Within r²SCAN+D3(BJ)+SOC, Cl replacing Se (Cl(Se)) (site 2 of 6) in HfSe6Te2Zr3 (space group P3m1, no. 156) (1 in 24) is found to have an average DOS within approximately ±0.4 eV of the Fermi level of 0.236 states/eV per atom. Within WC, PtRh4Ti5(110) surface (space group P4/mmm, no. 123) (8.2 Å film) is found to have an average DOS within approximately ±0.2 eV of the Fermi level of 1.092 states/eV per atom. Within DFT (PBEsol), NiSi2Sr (space group R-3m, no. 166) is found to have a frequency of the lowest Γ-point optical mode (negative values denote imaginary frequencies) of 127.5 1/cm. Within WC, AlNaSi (space group P4/nmm, no. 129) is found to have a volume per atom of 21 Å³/atom. In experiments on AlNaSi (P4/nmm), the volume is 21.03 Å³/atom (diffraction).